Simulation summary

diamond-cubic germanium; GGA-PBE; mean atomic volume 23.9 Å³/atom; vs experiment: volume = 22.64 Å³/atom (298 K, diffraction)
HgCd₂BeSe₄ (space group Pm, no. 6); GGA-PBE; mean atomic volume 26.4 Å³/atom
AlGaN₂ (space group R3m, no. 160); GGA-PBEsol; mean atomic volume 10.9 Å³/atom
SnCdPAs (space group R3m, no. 160); PET-OMAD-S (machine-learned potential); mean atomic volume 26.8 Å³/atom
iron (space group Cmcm, no. 63); GGA-PBEsol (remark: doubtful); mean atomic volume 9.8 Å³/atom; vs experiment: Fe (Im-3m): volume = 11.64 Å³/atom (10 K, diffraction)
Ti₃HfS₈ (space group P-3m1, no. 164); rev-vdW-DF2; mean atomic volume 19.3 Å³/atom
SnTiSr₂O₆ (space group I4/m, no. 87); r²SCAN; mean atomic volume 12.6 Å³/atom
Zn₃SSe₂ (space group P3m1, no. 156); GGA-PBE; mean atomic volume 22.4 Å³/atom
yttrium oxyiodide (space group P4/nmm, no. 129); DFT-LDA; mean atomic volume 22.3 Å³/atom
cubic Ag2O (space group Pn-3m); GGA-PBEsol; mean atomic volume 17.3 Å³/atom; vs experiment: volume = 17.98 Å³/atom (diffraction)
AlRu₂Ta (space group P4/mmm, no. 123); PET-MAD-S 1.6 (machine-learned potential); mean atomic volume 14.6 Å³/atom
Zn₃Mg₂S₅ (space group R3m, no. 160); PET-OMAD-S (machine-learned potential); mean atomic volume 20.5 Å³/atom